Q: What does r²SCAN give for stannite CuZn<sub>2</sub>InS<sub>4</sub> (uniaxial strain ε = +2.4% along [110])?
A: The volume is 20.5 Å³ per atom.

Task: estimate the LDA result for GaAl<sub>2</sub>PAs<sub>2</sub> (I-4m2, no. 119).
Answer: volume 21.6 Å³ per atom

Task: estimate the PBEsol result for Cu<sub>2</sub>InGaTe<sub>4</sub> (I-4, no. 82) ((110) in-plane biaxial strain of +0.75%).
Answer: volume 28.4 Å³ per atom

Task: estimate the HSE06 result for IrO2 (P42/mnm).
Answer: volume 10.4 Å³ per atom
In experiments on it, the volume is 10.68 Å³/atom (diffraction).